DFT results

| formula | symmetry | case | method | remark | result | experiment |
|---|---|---|---|---|---|---|
| SnSi5C6 | P3m1 | +1.5% biaxial strain in the (10-10) plane | GFN1-xTB (tight binding) | - | cell volume per atom 11.9 Å^3/atom | - |
| orthorhombic ordered In<sub>0.5</sub>Al<sub>0.5</sub>As | Pmn2<sub>1</sub>, No. 31 | - | DFT-PBEsol | - | effective mass of electrons 0.06 m_e | - |
| high quartz (silica) | - | - | r2SCAN+D3(BJ) | doubtful: it includes the strain energy of another functional's geometry | total-energy difference E − E_Cc -6.69 meV/atom | - |
| orthorhombic LiScMn<sub>2</sub>O<sub>4</sub> | Pmmm, No. 47 | - | DFT-PBEsol | - | D(E) averaged from about 0.4 eV below to about 0.4 eV above E<sub>F</sub> 0.290 states/eV per atom; largest single-site spin moment (m<sub>max</sub>) 2.503 μB | - |
| hexagonal ordered Sc<sub>0.25</sub>Ga<sub>0.75</sub>N | P-6m2, No. 187 | pressure: 3 GPa | PET-OMat-S (machine-learned potential) | - | cell volume per atom 11.8 Å^3/atom | - |
| calcite-type cadmium carbonate | - | (0001) biaxial strain, ε = +1.5% | DFT-PBEsol | - | calculated energy band gap 2.66 eV | - |
| GaSb<sub>3</sub>Te<sub>6</sub> | - | ultrathin sheet | DFT-PBEsol | doubtful | vacuum work function 4.99 eV | - |
| rutile germanium dioxide | P4<sub>2</sub>/mnm, No. 136 | - | rigid-ion Morse (force field) | - | cell volume per atom 9.4 Å^3/atom | volume 9.20 Å³/atom (diffraction) |
| SiGe | Ama2 | -0.8% uniaxial strain along [100] | DFT (r2SCAN) | - | lowest zone-centre optic mode frequency (negative when imaginary) 69.46 1/cm | - |
| barium ruthenium nickel oxide (Ba3RuNiO7) | I4mm, No. 107 | - | PBE+U | - | unit cell dimension a 3.972 Å; lattice parameter c 22.65 Å | - |
| tetragonal RuSn<sub>2</sub> | I4/mcm, No. 140 | pressure: 20 GPa | DFT (r2SCAN) | - | D(E) averaged from about 0.2 eV below to about 0.2 eV above E<sub>F</sub> 0.518 states/eV per atom | - |
| monoclinic AlBNP | Cm, No. 8 | +1% axial strain in the [001] direction | DFT (r2SCAN) | - | cell volume per atom 12.1 Å^3/atom | - |
| cubic RbHgF<sub>3</sub> | Pm-3m, No. 221 | (001) biaxial strain, ε = +2% | DFT-PBE | - | D<sub>calc</sub> 5.612 g cm⁻³; avg. NN distance r<sub>NN</sub> 2.512 Å; minimum first-shell coordination distance d<sub>min</sub> of F 2.280 Å; longest F bond length in the first coordination shell 2.359 Å; strain perpendicular to the (001) plane -1.415 % | - |
| 39R-silicon carbide | - | - | DFT-PBE | - | calculated smallest direct gap 3.175 eV | SiC (3C, F-43m): smallest direct gap 6.0 eV (298 K) |
| orthorhombic Ba<sub>2</sub>SrTi<sub>3</sub>O<sub>9</sub> | Cmmm, No. 65 | -1.2% axial strain in the [100] direction | DFT-PBEsol | doubtful | directionally averaged hole effective mass (harmonic mean) 1.132 m_e | - |
| trigonal ordered CdSe<sub>0.5</sub>Te<sub>0.5</sub> | P3m1, No. 156 | pressure: 4 GPa | DFT-PBEsol | - | lowest zone-centre optic mode frequency (negative when imaginary) 17.43 1/cm | - |
| orthorhombic ordered TiSi<sub>0.5</sub>Ge<sub>0.5</sub> | Pmmm, No. 47 | -0.8% axial strain in the [100] direction | DFT-PBEsol | - | cell volume per atom 14.8 Å^3/atom | - |
| hexagonal Li<sub>2</sub>AgSbO<sub>4</sub> | P-6m2, No. 187 | - | DFT-PBEsol | - | formation enthalpy -1.12 eV atom⁻¹ | - |
| face-centered cubic silver | - | - | DFT-PBEsol | - | c<sub>44</sub> 53.80 GPa | C44 46.1 GPa (A1, single crystal, 298 K, adiabatic) |
| ordered In<sub>0.5</sub>Ga<sub>0.5</sub>S | - | ultrathin sheet | PBE+D3 | doubtful | E<sub>vac</sub> − E<sub>VBM</sub> 6.50 eV | - |
| Ni3Au3Sn2 | Pm | +1% biaxial strain in the (001) plane, other dimensions held | DFT-PBE | - | strain energy per atom 2.867 meV/atom; mean in-plane normal stress in the tension-positive convention 2.619 GPa | - |
| orthorhombic Ag<sub>5</sub>AsS<sub>4</sub> | Cmc2<sub>1</sub>, No. 36 | - | DFT-PBEsol | - | cell volume per atom 19.6 Å^3/atom | - |
| trigonal TiMoN<sub>2</sub> | P-3m1, No. 164 | P-3m1 configuration, 62% heteroatomic pairs | PW91 | doubtful: it includes the strain energy of another functional's geometry | energy relative to the ordered Cc structure -2.161 meV/atom | - |
| rhombohedral ordered Ge<sub>0.4</sub>Si<sub>0.6</sub> | R3m, No. 160 | +2.4% biaxial strain in (0001), no Poisson relaxation | MACE-MPA-0 (machine-learned potential) | - | strain energy per atom 14.58 meV/atom; mean in-plane normal stress in the tension-positive convention 4.268 GPa | - |